{"compound": "SnPbSi6C4Ge4", "space_group": "Amm2", "method": "optB86b-vdW", "remark": "doubtful: it includes the strain energy of another functional's geometry", "E_f [eV atom⁻¹]": 0.35}
{"compound": "pre-perovskite PTO", "space_group": "I4/m", "method": "r²SCAN", "CBM effective mass [m₀]": 1.10}
{"compound": "InS (indium monosulfide)", "space_group": "Pnnm", "system": "[010], [100] shear strain component = +3.38%", "measured": "unstrained InS (Pnnm): band gap 1.9 eV (single crystal, 300 K, optical measurements)", "method": "r²SCANh", "calculated E_g [eV]": 2.28}
{"compound": "VNiSi3", "space_group": "P2/m", "system": "fixed HfNiSi3 cell", "method": "r²SCAN", "magnetic moment per atom [μB per atom]": 0.38}